DFT results

PBE0@PBE run on SnPtS4 [P2/m] finished: theoretical minimum vertical band gap = 2.284 eV
SCAN run on Li3Bi [P63/mmc], (0001) surface, 16.9 Å film finished: theoretical minimum vertical band gap = 1.189 eV
HSE03 run on AlScGaN3 [I4mm], (110) surface, 8.6 Å film finished: theoretical minimum vertical band gap = 2.470 eV
HSE06@PBE run on HfZrS4 [P2/m], sheet, 1 layer finished: theoretical minimum vertical band gap = 2.099 eV
HSE06@PBE run on wurtzite GaP [P63mc] finished: theoretical minimum vertical band gap = 2.021 eV; vs expt.: GaP (P63mc): band gap = 2.19 eV (nanostructure, film, 10 K, photoluminescence excitation)
HSE06@PBE run on HfO₂ (hafnium oxide), (001) film, about 8 Å thick, with W for the outermost Hf finished: theoretical minimum vertical band gap = 1.584 eV
PBEsol+D3(BJ) run on trigonal CdZnS₂ [No. 156] finished: theoretical minimum vertical band gap = 1.562 eV
HSE06@PBE run on monoclinic SnGeBr₂I₂ [No. 10], sheet, 2 layers finished: theoretical minimum vertical band gap = 2.620 eV
LDA run on orthorhombic SnGeO₄ (010) surface [No. 31], 9.3 Å film finished: theoretical minimum vertical band gap = 1.354 eV
GLLB-SC run on β-Si3N4 [P63/m], (0001) surface, 4.4 Å film finished: theoretical minimum vertical band gap = 3.492 eV; vs expt.: bulk Si3N4 (γ, spinel, Fd-3m): band gap = 5.05 eV
PBEsol run on Na3LiAgCl3Br2 [Imm2], (100) surface, 4.0 Å film finished: theoretical minimum vertical band gap = 3.724 eV
HSE06 run on brookite titanium dioxide (010) surface [No. 61], 13.8 Å film finished: theoretical minimum vertical band gap = 3.862 eV; vs expt.: bulk TiO2 (brookite, Pbca): band gap = 3.2 eV (direct)